Q: What does r²SCAN give for Lu4Te3S4 (space group C2/m)?
A: The formation energy is -1.9 eV per atom.

Task: estimate the TM result for Ni6BBi2 (space group Fm-3m).
Answer: density of states within about 0.2 eV of the Fermi level 0.822 states/eV per atom

Task: estimate the r²SCAN+rVV10 result for Ga3N2P (space group R32).
Answer: electron effective mass 0.24 electron masses

Task: estimate the BLYP result for Ca4AsSe2Cl (space group I4/mmm).
Answer: calculated band gap 1.6 eV

Task: estimate the B3PW91 result for CdBH5 (space group C2/c) (on the lattice of ZnBH5).
Answer: calculated smallest direct gap 4.450 eV

Task: estimate the PBEsol result for ZnCdHg4S2Se4 (space group Cm).
Answer: formation energy -0.3 eV per atom

Q: What does mTASK give for C8H18N2O4 (space group C2/m) (under an applied pressure of 4 GPa) (remark: doubtful)?
A: The electron effective mass is 2.20 electron masses.

Task: estimate the PBEsol result for Ti (space group Fm-3m).
Answer: bulk modulus 114 GPa
Measurements on Ti (hcp, P63/mmc) find a bulk modulus of 107 GPa (polycrystal).

Q: What does PBEsol+D3(BJ) give for C4H5N3O2 (space group P1) (under an applied pressure of 4 GPa) (remark: doubtful)?
A: The electron effective mass is 2.27 electron masses.

Task: estimate the PBEsol+DMFT result for V5Ge3 (space group P63/mcm).
Answer: largest lasting moment of a d shell in the paramagnet 0.616 μB, largest instantaneous moment of a d shell 2.031 μB and mass enhancement of the quasiparticles 1.570

Q: What does PBEsol+D3(BJ) give for C5H13O3P (space group P21/c) (under an applied pressure of 2 GPa)?
A: The calculated smallest direct gap is 5.413 eV.

Q: What does PBEsol give for antiperovskite Sr3GeO (space group Pnma) (uniaxial strain ∥ [010]: -1.2%)?
A: The volume is 25 Å³ per atom.
As measured, unstrained Sr3GeO (Pnma) has a volume of 25.73 Å³/atom (diffraction).

Task: estimate the PBEsol result for CrV2MoN4 (space group P3m1) (P3m1 ordering, 4% unlike pairs).
Answer: volume 9 Å³ per atom

Task: estimate the PBE0 result for BaSr3Zr4O12 (space group P-42m) (+0.5% biaxial strain in the (001) plane).
Answer: calculated smallest direct gap 5.852 eV

Task: estimate the HSE06+BSE result for SrMg2As2O8 (space group R-3).
Answer: binding energy of the lowest direct exciton 1.103 eV, energy of the lowest bright exciton 4.488 eV and refractive index at 589 nm with excitons 1.787

Q: What does PBEsol give for Bi9Se4S2 (space group P-1)?
A: The formation energy is -0.2 eV per atom.